DFT results

compound	space group	method	mean atomic volume at T = 300 K from the PBEsol functional with lattice vibrations [Å^3/atom]	measured
scheelite-type barium molybdate	I41/a	PBEsol, at 300 K with vibrations	16.59	volume 16.67 Å³/atom (298 K, diffraction)